AgBiP2Se6 (R-3): calculated and measured properties

Band gap: calculated: r²SCAN+rVV10 1.64 eV; r²SCAN-L 1.49 eV; LDA 1.16 eV; DD-r²SCANH with spin-orbit coupling, on the r²SCAN+rVV10 structure 1.75 eV; PBEsol-1/2, on the r²SCAN+rVV10 structure 2.04 eV; LAK, on the r²SCAN+rVV10 structure 1.95 eV; PBE0 2.93 eV; CAM-B3LYP, on the r²SCAN+rVV10 structure 4.43 eV; BEEF-vdW 1.36 eV; PBE 1.29 eV; r²SCAN+D4 1.68 eV; PBEsol 1.14 eV; HSEsol 2.10 eV; r2SCAN 1.70 eV | expt.: 1.4 eV (powder, 295 K, diffuse reflectance)
Direct gap: calculated: PBEsol 1.34 eV; r²SCAN+D3 1.70 eV; HLE17, on the r²SCAN+rVV10 structure 1.72 eV; QSGW, on the r²SCAN+rVV10 structure 2.53 eV; r²SCANh, on the r²SCAN+rVV10 structure 2.16 eV; optB86b-vdW 1.21 eV; LC-ωPBE, on the r²SCAN+rVV10 structure 6.26 eV; PBE0 3.09 eV; HSE06, on the r²SCAN+rVV10 structure 2.06 eV; PBE 1.43 eV; LDA 1.22 eV; rev-vdW-DF2 1.19 eV; HSE06 2.08 eV; PBE0, on the r²SCAN+rVV10 structure 2.68 eV | expt.: 1.67 eV (smallest direct gap, at 20 K, by thermoreflectance, on a thin flake)
Volume: calculated: r²SCAN+D3(BJ) 25.6 Å³/atom; PET-OMat-S+D3(BJ) (machine-learned potential) 24.87 Å³/atom; PBEsol 25.14 Å³/atom; HSE06 28.64 Å³/atom; PET-MAD-S 1.6+D3(BJ) (machine-learned potential) 25.57 Å³/atom; vdW-DF-cx 24.91 Å³/atom; r2SCAN 27.16 Å³/atom; PBE+D3 24.77 Å³/atom; LDA 23.83 Å³/atom; PET-OMAD-S+D3(BJ) (machine-learned potential) 22.98 Å³/atom; PBE 29.71 Å³/atom; PBE0 29.05 Å³/atom; rev-vdW-DF2 25.56 Å³/atom; SCAN 26.64 Å³/atom | expt.: 25.30 Å³/atom (293 K, diffraction)